Simulation summary

ScB$_{3}$N$_{4}$ (space group #215), in the unit cell of AlB$_{3}$N$_{4}$ | rSCAN | calculated smallest valence-to-conduction band gap at the same k-point: 4.096 eV
HfTi$_{3}$AlN$_{3}$ (space group #187), +2% strain applied along the [11$\bar{2}$0] axis | DFT (PBEsol) | electronic density of states near the Fermi level (within about 0.4 eV): 0.296 states/eV per atom | strain energy E$_{s}$: 4.977 meV/atom | σ$_{uniaxial}$ (tensile > 0): 6.675 GPa
TiTaC$_{2}$ (space group #123), +2% [100] uniaxial strain, lateral dimensions fixed | DFT (PBEsol) | softest optical mode frequency at q = 0 (negative if unstable): 234.8 cm⁻¹
Mg$_{2}$Sb (space group #225) | revPBE+D3(BJ) | electronic density of states near the Fermi level (within about 0.2 eV): 0.641 states/eV per atom | mean Fermi velocity ⟨v$_{F}$⟩: 7.981 10⁵ m/s
SrCaZr$_{2}$O$_{6}$ (space group #225) | DFT (PBEsol) | Voigt–Reuss–Hill shear modulus: 91.05 GPa | VRH-averaged elastic modulus E: 230.8 GPa | stiffness matrix element C11: 348.0 GPa | stiffness matrix element C12: 74.47 GPa | stiffness matrix element C44: 68.97 GPa
Pb$_{2}$TiRuO$_{6}$ (space group #25) | DFT (PBE) | ρ: 8.641 g/cm^3 | mean nearest-neighbour (NN) spacing: 2.067 Å | unit-cell parameter a: 3.950 Å | b-axis lattice constant: 8.010 Å | lattice constant c: 4.004 Å | average distance from the Ru site to its 6 nearest neighbors: 2.005 Å
Ge4SiC3 (space group P3m1) | rev-vdW-DF2 | unit-cell parameter a: 3.251 Å | lattice constant c: 13.00 Å | ρ: 4.949 g/cm^3 | mean nearest-neighbour (NN) spacing: 1.990 Å
Ag2Mn2Ge2O7 (space group Ama2) | PBE+U | net spin moment: 0.00 μB per atom
HfNb$_{2}$VO$_{8}$ (space group #65) | DFT (PBEsol) | unit-cell parameter a: 6.660 Å | b-axis lattice constant: 6.756 Å | lattice constant c: 6.076 Å | ρ: 6.599 g/cm^3 | mean nearest-neighbour (NN) spacing: 2.006 Å | smallest first-neighbour distance of oxygen: 1.986 Å
GdMn$_{2}$Sb$_{2}$ (space group #164) | DFT (PBE) | unit-cell parameter a: 4.442 Å | lattice constant c: 7.300 Å | ρ: 6.798 g/cm^3 | mean nearest-neighbour (NN) spacing: 2.806 Å | smallest first-neighbour distance of manganese: 2.721 Å | distance from manganese to the furthest atom in its first coordination sphere: 2.744 Å
In4PAs2Sb (space group Amm2) | vdW-DF-cx (remark: doubtful: it includes the strain energy of another functional's geometry) | energy relative to the Pmm2 ordering: 10.38 meV/atom
K2Te3 (space group Pnma) | PBE+D3(BJ) | cell volume per atom: 36.2 A^3/atom [observed: volume = 38.32 Å³/atom (diffraction)]
BiFe$_{2}$SbO$_{6}$ (space group #8), (100) plane strained biaxially by -2% | DFT (PBE) | net spin moment: 0.98 μB per atom
Nb$_{2}$WRuO$_{8}$ (space group #47) | DFT (PBEsol) | ρ: 7.412 g/cm^3 | mean nearest-neighbour (NN) spacing: 1.983 Å | unit-cell parameter a: 2.853 Å | b-axis lattice constant: 6.835 Å | lattice constant c: 6.877 Å | average distance from the Ru site to its 6 nearest neighbors: 2.052 Å
NiTi2 (space group Fm-3m) | DFT (PBEsol) | electronic density of states near the Fermi level (within about 0.2 eV): 1.795 states/eV per atom | Voigt–Reuss–Hill shear modulus: 12.03 GPa | VRH-averaged elastic modulus E: 34.99 GPa | stiffness matrix element C11: 164.9 GPa | stiffness matrix element C12: 111.2 GPa | stiffness matrix element C44: 6.54 GPa
Hf$_{3}$Si$_{3}$N$_{8}$ (space group #146) | rev-vdW-DF2 | electron effective mass: 0.90 m_0